First-principles data

| Compound | Space group | Functional | Result | expt. |
|---|---|---|---|---|
| rhombohedral Se | R-3, no. 148 | DFT-PBE | V/N 33.0 Å³/atom | volume = 27.51 Å³/atom (diffraction) |
| monoclinic LiNi$_{2}$TeO$_{6}$ | Pc, no. 7 | DFT-r2SCAN | enthalpy of formation -1.32 eV per atom | - |
| hexagonal GdPtP | P-6m2, no. 187 | DFT-r2SCAN | enthalpy of formation -1.48 eV per atom | - |
| barium lanthanum ruthenium oxide Ba2LaRuO6 | C2/m | DFT-r2SCAN | maximum spin polarization of the current over all directions 0.0 %; largest altermagnetic band splitting 0.00 eV; average altermagnetic spin splitting 0.000 eV | - |
| tetragonal Cs$_{3}$VCl$_{2}$F$_{4}$ | P4/mmm, no. 123 | r²SCAN+U | theoretical E$_{g}$ (direct) 1.88 eV | - |
| kyawthuite (BiSbO$_{4}$) | - | DFT-HSE06 | theoretical E$_{g}$ (direct) 4.56 eV | - |
| tetragonal CaAlBO$_{4}$ | I-4, no. 82 | DFT-r2SCAN | enthalpy of formation -2.98 eV per atom | - |
| RbCuZrS3 | P21/m | DFT-HSE06 | theoretical E$_{g}$ (direct) 1.35 eV | RbCuZrS3 (Cmcm): band gap = 1.44 eV (diffuse reflectance) |
| tetragonal Zr$_{5}$Cr$_{2}$H$_{13}$ | I-4m2, no. 119 | DFT-r2SCAN | ρ 5.35 g/cm^3; E$_{coh}$ 3.75 eV per atom; N(E$_{F}$) 0.132 per eV per atom | - |
| monoclinic MgCd(SeO$_{3}$)$_{2}$ | P2$_{1}$/c, no. 14 | G₀W₀@r²SCAN (with r²SCAN's spin-orbit coupling added) | minimum vertical band gap from one-shot GW with spin-orbit coupling 6.19 eV; smallest vertical gap minus band gap by single-shot GW including spin-orbit effects 0.11 eV | - |
| rhombohedral Rb$_{2}$Pd$_{7}$As$_{4}$ | R-3m, no. 166 | DFT-PBEsol | V/N 20.7 Å³/atom | - |
| tetragonal Mn$_{5}$Fe$_{2}$S$_{8}$ | I-4m2, no. 119 | DFT-r2SCAN | magnetic moment 0.33 Bohr magnetons per atom | - |